We ran PBE on tetragonal dimagnesium silicate (Mg2SiO4) [I4_1/amd] and found that its calculated width of the largest electronic gap close to EF is 5.026 eV and its calculated energy separation between the highest filled and lowest empty states is 5.026 eV. Experimentally, Mg2SiO4 (forsterite, olivine, Pnma) has a band gap of 8.8 eV (approximate).
When Cl at the O position in CdI2-type platinic oxide (1 in 18) is calculated with LDA, the calculated width of the largest electronic gap close to EF is 0.737 eV and the calculated energy separation between the highest filled and lowest empty states is 0.000 eV. When PtO2 (P-3m1) is measured, the band gap is 1.8 eV (nanostructure, quoted from Jin et al.).
When neutral interstitial H in trigonal Cl1 Li1 O6 Pd1 [P312] (27-atom cell) is calculated with PBE0@PBE (remark: doubtful), the calculated width of the largest electronic gap close to EF is 1.903 eV.
When a neutral S vacancy in a sheet of PdS2 (24-atom cell) is calculated with HSEsol, the calculated width of the largest electronic gap close to EF is 1.436 eV and the calculated energy separation between the highest filled and lowest empty states is 1.436 eV.
We ran HSEsol on a neutral N vacancy (site 2 of 2) in phenacite-type trigermanium tetranitride (28-atom cell) and found that its calculated width of the largest electronic gap close to EF is 2.534 eV and its calculated energy separation between the highest filled and lowest empty states is 0.000 eV.
When a neutral Si antisite on the Sn site (site 1 of 2) in monoclinic Ge1 N4 Si1 Sn1 [Pm] (28-atom cell) is calculated with HSE06@PBE, the calculated width of the largest electronic gap close to EF is 3.266 eV and the calculated energy separation between the highest filled and lowest empty states is 3.266 eV.
We ran HSE06 on a neutral O vacancy (site 1 of 8) in triclinic silicon(IV) oxide (SiO2) [P1] (24-atom cell) and found that its calculated width of the largest electronic gap close to EF is 6.197 eV and its calculated energy separation between the highest filled and lowest empty states is 6.197 eV. When undoped SiO2 (quartz, P3121) is measured, the band gap is 9.0 eV (approximate).
We ran mBJ on S at the F position in fluorite calcium difluoride (1 in 16) and found that its calculated width of the largest electronic gap close to EF is 7.274 eV and its calculated energy separation between the highest filled and lowest empty states is 0.000 eV. Measurements on undoped CaF2 (Fm-3m) find a band gap of 12.2 eV.
When a neutral Se vacancy (6-fold site) in rhombohedral Sb2 Se2 Te1 [R3m] (35-atom cell) is calculated with optB88-vdW, the calculated width of the largest electronic gap close to EF is 0.414 eV and the calculated energy separation between the highest filled and lowest empty states is 0.414 eV.
We ran PBEsol on Ge3Si3N8 [Imm2] and found that its calculated width of the largest electronic gap close to EF is 2.085 eV and its calculated energy separation between the highest filled and lowest empty states is 2.085 eV.
We ran PBEsol on neutral interstitial H in orthorhombic Al2 Pb1 S4 [Cccm] (28-atom cell) and found that its calculated width of the largest electronic gap close to EF is 1.735 eV and its calculated energy separation between the highest filled and lowest empty states is 0.127 eV.
We ran PBEsol on triclinic C1 O4 Si1 [P1] and found that its calculated width of the largest electronic gap close to EF is 6.380 eV and its calculated energy separation between the highest filled and lowest empty states is 6.380 eV.